DFT results

| compound | symmetry | case | functional | result | experimental value |
|---|---|---|---|---|---|
| Au2K | Fd-3m, No. 227 | - | DFT (r2SCAN) | r2SCAN resistivity of a square wire of width 8 nm at 300 K 46.9 μΩ-cm | - |
| gadolinia | R-3c, No. 167 | - | hybrid DFT (HSE06) | computed direct gap E_g^dir 5.81 eV; computed electronic band gap E_g with SOC included 5.52 eV | Gd2O3 (C2/m): optical gap 5.1 eV (roughly, at an unstated temperature, by electron energy-loss spectroscopy, on a thinned polycrystal); Gd2O3 (bixbyite, Ia-3): band gap 5.3 eV |
| Y2O2Se | I4/mmm | - | DFT (r2SCAN) | G 30 GPa; Young's modulus E 80 GPa | - |
| C2HoNi | Amm2, No. 38 | - | DFT (r2SCAN) | intrinsic resistivity at 300 K 73.1 μΩ-cm | - |
| Na4PdSr | Cmcm, No. 63 | - | DFT (r2SCAN) | cell volume per atom 34.3 Å³ per atom | - |
| GeMn2O6 | C2/m, No. 12 | - | hybrid DFT (HSE06) | ΔE_f -1.60 eV atom⁻¹ | - |
| (OF2)(PF5) | P1 | - | BSE on r2SCAN | X-ray linear dichroism (XLD) at the oxygen K edge 23.96 Mb; BSE core-exciton binding energy of the first O K-edge peak 9.3 eV | - |
| Ga5N4 | P3m1, No. 156 | - | DFT (r2SCAN) | compression modulus 162 GPa | - |
| Si2Te3 | Cm | - | hybrid DFT (HSE06) | net magnetic moment μ 0.00 Bohr magnetons per atom | - |
| AlGaO3 | C2/m, No. 12 | temperature: 300, mass of: Ga, mass: 92.9 | Boltzmann equation in PET-MAD, on a structure that the potential relaxed and DFT didn't, with Ga's mass set to 92.9 | wave-like tunneling fraction of κ_L at 300 K from the Boltzmann transport equation with a machine learning potential and one element's atomic mass altered 2.47 %; four-phonon scattering fraction for heat-carrying phonons at 300 K (BTE, MLIP, one element's mass changed) 4.7 %; mean free path above which phonons carry half of the heat at 300 K (Boltzmann transport equation, machine-learned potential, altered mass for one element) 70.5 nm; κ_L along a at 300 K (MLIP + BTE, one element's mass changed) 12.22 W/(m·K); κ_ph,b (300 K, BTE with an ML potential, modified mass for one atomic species) 22.93 W/(m·K); c-axis lattice thermal conductivity κ_l at T = 300 K from Boltzmann transport with a machine-learning force field (MLFF) and a modified mass for one atomic species 18.75 W/(m·K) | - |
| Al2Ba3Sb4 | Pnnm, No. 58 | - | DFT (r2SCAN) | mass per unit volume 4.76 g/cm³; decomposition energy (negative if stable) 40 meV per atom; cohesion energy 3.52 eV atom⁻¹ | - |
| SSe2Y3 | Immm, No. 71 | - | DFT-PBEsol | electron-phonon resistivity at 300 K along the direction of highest conductivity 23.45 μΩ-cm; resistivity anisotropy ρ_max/ρ_min 2.20; phonon contribution to the electrical resistivity at 77 K (Ziman formula) 5.58 μΩ-cm; temperature coefficient of the phonon-limited resistivity at 300 K 0.352 % per K; Drude relaxation time at 300 K 5.7 fs; plasma frequency (PBEsol) 5.36 eV | - |